{"compound": "Ag2Se", "space_group": "P212121", "system": "+0.75% biaxial strain in the (001) plane", "method": "r²SCAN", "calculated energy band gap [eV]": 0.00, "measured": "unstrained Ag2Se (P212121): band gap 0.2 eV (polycrystal)"}